DFT results

weberite Ca2Sb2O7 was studied in HSE, where its calculated minimum direct energy gap equals 4.08 eV.
tetragonal Cd4ZnTe5 (I-4, tetragonal) was studied in HSE, where its calculated minimum direct energy gap equals 1.68 eV and its calculated fundamental gap including spin–orbit effects equals 1.38 eV. As measured, Cd0.8Zn0.2Te (alloy, F-43m) has an optical gap of 1.57 eV (300 K, transmission cut-on energy, optical transmission). As measured, Cd4ZnTe5 (alloy, F-43m) has a band gap of 1.57 eV (300 K, optical transmission cut-on).
tetragonal Na2ZnSnS4 (I-4, tetragonal) was studied in HSE, where its calculated minimum direct energy gap equals 3.13 eV. Experimentally, it has a band gap of 3.1 eV (tetragonal).
Within HSE, Hf2TiO6 (P21/c) is found to have a calculated minimum direct energy gap of 4.37 eV.